According to rVV10, Ti2WSeTe5 (Cm) has an average DOS within approximately ±0.4 eV of the Fermi level of 0.795 states/eV per atom.

At the GGA-PBEsol level, the neutral Hg vacancy in triclinic CdHgZn2Se4 (P1) (32-atom cell, from the pure elements) shows a formation energy E_f of 1.99 eV.

At the LDA level, the (111) surface of Sc2CrH6 (Fm-3m) (15.0 Å film) (remark: doubtful: it includes the strain energy of another functional's geometry) shows a surface energy per unit area of 1.23 J m⁻².

At the HSE06 level, WMoPtAl9 (P312) shows an average DOS within approximately ±0.4 eV of the Fermi level of 0.369 states/eV per atom.

At the HSE06 level, Ag substituting for Cu in Hf2CuAs4 (P-4m2) (1 in 4) shows a substitution energy of 0.57 eV.

According to r²SCAN, substitutional Pt on the Cu site (site 1 of 3) in orthorhombic Ca4Cu3Al (Pmm2) (1 in 12) has an average DOS within approximately ±0.4 eV of the Fermi level of 0.611 states/eV per atom.

At the AK13 level, monoclinic GaAl2N3 (C2/m) shows a calculated widest gap in the density of states around E_F of 3.832 eV and a calculated electronic gap between occupied and empty levels of 3.832 eV. As measured, GaAl2N3 (alloy, P63mc) has a band gap of 4.87 eV (film, optical transmittance and reflectance).

At the mBEEF level, hexagonal BaAlBO3F2 (P-62c) shows a calculated widest gap in the density of states around E_F of 7.593 eV and a calculated electronic gap between occupied and empty levels of 7.593 eV. In the lab, it shows an optical gap of 7.52 eV (UV absorption edge).

At the HSE06 level, the (110) surface plane of half-Heusler ZrIrAs (12.9 Å film) shows a calculated E_gap of 0.35 eV.

At the N12 level, Au7CdAg2 (C2/m) shows a ΔE_f of -0.08 eV/atom.

At the SevenNet-l3i5 (machine-learned potential) level, cubic Li3MnPt4Sn4 (P-43m) (remark: not the ground state) shows a speed of sound (shear waves, polycrystal) of 1.334 km/s and a Debye temperature Θ_D from the average sound velocity of 165.9 K.

At the HSE06 level, Si substituting for Sb (site 1 of 3) in In2Al2PSb3 (P1) (1 in 12) shows a substitution energy of 1.58 eV.

According to LAK, a neutral Hf vacancy in HfZr3N (Pm-3m) (40-atom cell, from the pure elements) (remark: doubtful: it includes the strain energy of another functional's geometry) has a formation energy E_f of 1.79 eV.

At the HISS level, trigonal potassium hexafluoroiridate(IV) (K2IrF6) (P-3m1) shows a calculated electronic gap between occupied and empty levels of 3.192 eV and a maximum spin magnetic moment on a single atom of 0.654 Bohr magnetons.

According to SevenNet-l3i5 (machine-learned potential), the neutral Mg vacancy (site 1 of 2) in tetragonal Mg3Pd12Ag (P4/mmm) (32-atom cell, from the pure elements) has a formation energy E_f of 3.03 eV.

At the HSE06 level, the (11-20) surface plane of rhombohedral potassium hexafluorophosphate (KPF6) (R-3) (3.7 Å film) (remark: doubtful) shows a surface energy per unit area of 0.09 J m⁻².